DFT results

ZnAl2Se4 (space group I-4)
functional: PET-OMAD-S (machine-learned potential)
shear modulus (VRH average): 26.74 GPa
Young's modulus (Voigt–Reuss–Hill average): 65.96 GPa
c11: 61.10 GPa
c12: 27.67 GPa
c13: 31.43 GPa
c33: 68.85 GPa

TiTa3Co8 (space group P3m1)
functional: MACE-MPA-0 (machine-learned potential)
shear modulus (VRH average): 65.84 GPa
Young's modulus (Voigt–Reuss–Hill average): 178.7 GPa
c11: 320.9 GPa
c12: 166.0 GPa
c13: 153.1 GPa
c33: 296.0 GPa

La2FeAlO6 (space group Fm-3m)
functional: PET-OMat-S (machine-learned potential)
remark: not the ground state
shear modulus (VRH average): 110.1 GPa
Young's modulus (Voigt–Reuss–Hill average): 270.0 GPa
c11: 298.2 GPa
c12: 97.76 GPa
c44: 117.1 GPa
Poisson's ratio (Voigt–Reuss–Hill average): 0.227

In4PbI6 (space group Pbam)
functional: MACE-MPA-0 (machine-learned potential)
shear modulus (VRH average): 4.31 GPa
Young's modulus (Voigt–Reuss–Hill average): 11.59 GPa
Poisson's ratio (Voigt–Reuss–Hill average): 0.343
vL (polycrystal): 1.867 km s⁻¹
transverse elastic wave velocity in the polycrystal: 0.912 km s⁻¹
elastic Debye temperature θD: 88.06 K

Al4Sb3P (space group P-43m)
functional: r2SCAN
shear modulus (VRH average): 35.57 GPa
Young's modulus (Voigt–Reuss–Hill average): 89.70 GPa
c11: 95.96 GPa
c12: 45.80 GPa
c44: 44.96 GPa

TiTaRu4 (space group F-43m)
functional: MACE-MPA-0 (machine-learned potential)
shear modulus (VRH average): 53.75 GPa
Young's modulus (Voigt–Reuss–Hill average): 150.6 GPa
c11: 297.8 GPa
c12: 229.3 GPa
c44: 72.71 GPa

aluminium orthophosphate (space group I-4)
functional: LDA
shear modulus (VRH average): 20.38 GPa
Young's modulus (Voigt–Reuss–Hill average): 45.57 GPa
c11: 58.95 GPa
c12: -22.66 GPa
c13: 15.49 GPa
lab value: AlPO4 (α-quartz type, P3121): shear modulus = 33.02 GPa (298 K, Hill average from single-crystal constants, ultrasonic pulse)

Na6CdBr8 (space group Fm-3m)
functional: PBE+D3
shear modulus (VRH average): 10.50 GPa
Young's modulus (Voigt–Reuss–Hill average): 26.44 GPa
c11: 38.51 GPa
c12: 8.10 GPa
c44: 8.17 GPa

wurtzite gallium mononitride (space group P63mc)
functional: GFN1-xTB (tight binding)
shear modulus (VRH average): 52.91 GPa
Young's modulus (Voigt–Reuss–Hill average): 134.4 GPa
c11: 175.5 GPa
c12: 64.33 GPa
c13: 49.30 GPa
c33: 201.1 GPa
lab value: shear modulus = 123 GPa (isotropic average of measured elastic constants), Young's modulus = 294 GPa, C11 = 390 GPa (wurtzite, single crystal, bulk), C12 = 145 GPa (wurtzite), C13 = 106 GPa (wurtzite), C33 = 390 GPa (wurtzite, 298 K)

TiTaWN3 (space group Pm)
functional: MACE-MPA-0 (machine-learned potential)
shear modulus (VRH average): 133.9 GPa
Young's modulus (Voigt–Reuss–Hill average): 354.7 GPa
Poisson's ratio (Voigt–Reuss–Hill average): 0.324
vL (polycrystal): 6.441 km s⁻¹
transverse elastic wave velocity in the polycrystal: 3.287 km s⁻¹
elastic Debye temperature θD: 506.4 K

ScInO3 (space group R32)
functional: MACE-MPA-0 (machine-learned potential)
shear modulus (VRH average): 68.54 GPa
Young's modulus (Voigt–Reuss–Hill average): 179.9 GPa
c11: 270.1 GPa
c12: 133.6 GPa
c13: 104.8 GPa
c33: 226.3 GPa

MgHgO2 (space group Pmn21)
functional: SevenNet-0 (machine-learned potential)
shear modulus (VRH average): 23.78 GPa
Young's modulus (Voigt–Reuss–Hill average): 65.67 GPa

KBiHf2O6 (space group P4/mmm)
functional: PBE
shear modulus (VRH average): 83.75 GPa
Young's modulus (Voigt–Reuss–Hill average): 214.2 GPa
c11: 298.4 GPa
c12: 73.97 GPa
c13: 91.68 GPa

Zn5S4Se (space group Imm2)
functional: SevenNet-0+D3(BJ) (machine-learned potential)
shear modulus (VRH average): 28.57 GPa
Young's modulus (Voigt–Reuss–Hill average): 75.93 GPa
Poisson's ratio (Voigt–Reuss–Hill average): 0.329
vL (polycrystal): 5.039 km s⁻¹
transverse elastic wave velocity in the polycrystal: 2.545 km s⁻¹
elastic Debye temperature θD: 312.4 K

ZrTaGe2Si2 (space group C2)
functional: SevenNet-0 (machine-learned potential)
shear modulus (VRH average): 51.60 GPa
Young's modulus (Voigt–Reuss–Hill average): 138.1 GPa
Poisson's ratio (Voigt–Reuss–Hill average): 0.338
vL (polycrystal): 5.139 km s⁻¹
transverse elastic wave velocity in the polycrystal: 2.544 km s⁻¹
elastic Debye temperature θD: 334.4 K

CoPtSi2 (space group P21)
functional: MACE-MPA-0 (machine-learned potential)
shear modulus (VRH average): 43.77 GPa
Young's modulus (Voigt–Reuss–Hill average): 122.7 GPa

L12 AuAg3
functional: EAM (force field)
shear modulus (VRH average): 34.33 GPa
Young's modulus (Voigt–Reuss–Hill average): 93.51 GPa
c11: 137.3 GPa
c12: 100.7 GPa
c44: 52.23 GPa

cubic perovskite lead(II) zirconate
functional: PBE
shear modulus (VRH average): 79.41 GPa
Young's modulus (Voigt–Reuss–Hill average): 203.7 GPa
c11: 293.1 GPa
c12: 87.56 GPa
c44: 66.78 GPa
lab value: C11 = 212 GPa (cubic perovskite, single crystal, paraelectric phase, 151 K above Tc, slightly clamped, Brillouin light scattering), C44 = 71.3 GPa (cubic perovskite, single crystal, paraelectric phase, about 151 K above the antiferroelectric transition, Brillouin light scattering)

TiSiC2 (space group P63mc)
functional: SevenNet-l3i5 (machine-learned potential)
shear modulus (VRH average): 56.17 GPa
Young's modulus (Voigt–Reuss–Hill average): 151.4 GPa
c11: 260.9 GPa
c12: 108.5 GPa
c13: 127.7 GPa
c33: 240.0 GPa

GaAl2Sb3 (space group P3m1)
functional: LDA
shear modulus (VRH average): 33.00 GPa
Young's modulus (Voigt–Reuss–Hill average): 82.85 GPa
c11: 106.0 GPa
c12: 34.73 GPa
c13: 28.58 GPa

Zn2SSe (space group P-4m2)
functional: PBEsol
shear modulus (VRH average): 31.51 GPa
Young's modulus (Voigt–Reuss–Hill average): 82.48 GPa
c11: 122.7 GPa
c12: 34.48 GPa
c13: 58.85 GPa

BiSbTe2 (space group P3m1)
functional: MACE-MPA-0+D3(BJ) (machine-learned potential)
shear modulus (VRH average): 17.35 GPa
Young's modulus (Voigt–Reuss–Hill average): 45.50 GPa
c11: 66.51 GPa
c12: 23.92 GPa
c13: 32.36 GPa
c33: 51.90 GPa

HfSSe (space group P3m1)
functional: LDA
shear modulus (VRH average): 32.19 GPa
Young's modulus (Voigt–Reuss–Hill average): 78.09 GPa
c11: 143.3 GPa
c12: 29.61 GPa
c13: 12.86 GPa

CoPdNi2 (space group I-4m2)
functional: PET-OMat-S (machine-learned potential)
shear modulus (VRH average): 80.44 GPa
Young's modulus (Voigt–Reuss–Hill average): 208.8 GPa
c11: 235.5 GPa
c12: 143.2 GPa
c13: 136.4 GPa
c33: 245.0 GPa

ScGaN2 (space group P3m1), pressurized to 5 GPa
functional: PET-OMat-S (machine-learned potential)
shear modulus (VRH average): 56.98 GPa
Young's modulus (Voigt–Reuss–Hill average): 153.2 GPa
c11: 256.6 GPa
c12: 124.0 GPa
c13: 128.8 GPa
c33: 203.5 GPa

Fe4PtPdNi2 (space group Pmm2)
functional: PET-OMat-S (machine-learned potential)
shear modulus (VRH average): 73.23 GPa
Young's modulus (Voigt–Reuss–Hill average): 188.6 GPa
Poisson's ratio (Voigt–Reuss–Hill average): 0.288
vL (polycrystal): 4.820 km s⁻¹
transverse elastic wave velocity in the polycrystal: 2.632 km s⁻¹
elastic Debye temperature θD: 375.4 K

Ti2Ni2InP (space group R3m), lattice parameters set to Ti2Ni2AlP values
functional: PET-OMat-S+D3(BJ) (machine-learned potential)
shear modulus (VRH average): 80.79 GPa
Young's modulus (Voigt–Reuss–Hill average): 213.3 GPa
c11: 294.9 GPa
c12: 140.5 GPa
c13: 148.5 GPa
c33: 314.6 GPa

Ni2GeSi (space group Pm)
functional: PET-OMat-S (machine-learned potential)
shear modulus (VRH average): 53.79 GPa
Young's modulus (Voigt–Reuss–Hill average): 144.0 GPa

Na2ZnSnO4 (space group C2221)
functional: MACE-MPA-0+D3(BJ) (machine-learned potential)
shear modulus (VRH average): 14.22 GPa
Young's modulus (Voigt–Reuss–Hill average): 39.19 GPa

CaSrSn2O6 (space group P4/mmm)
functional: rigid-ion Morse (force field)
shear modulus (VRH average): 92.53 GPa
Young's modulus (Voigt–Reuss–Hill average): 232.0 GPa
c11: 299.8 GPa
c12: 86.67 GPa
c13: 84.94 GPa
c33: 300.5 GPa

bcc vanadium metal
functional: MACE-MPA-0 (machine-learned potential)
shear modulus (VRH average): 20.27 GPa
Young's modulus (Voigt–Reuss–Hill average): 58.68 GPa
c11: 270.5 GPa
c12: 142.4 GPa
c44: 6.93 GPa
Poisson's ratio (Voigt–Reuss–Hill average): 0.447
lab value: shear modulus = 46.7 GPa (A2), Young's modulus = 128 GPa (bcc), C11 = 228 GPa (single crystal, 298 K, adiabatic), C12 = 119 GPa (single crystal, 300 K), C44 = 42.6 GPa (bcc, 298 K), Poisson's ratio = 0.365 (isotropic mean value)

Rb4CoAuC4 (space group P-3m1)
functional: MACE-MPA-0 (machine-learned potential)
shear modulus (VRH average): 14.56 GPa
Young's modulus (Voigt–Reuss–Hill average): 37.52 GPa
c11: 31.18 GPa
c12: 14.21 GPa
c13: 5.29 GPa
c33: 227.6 GPa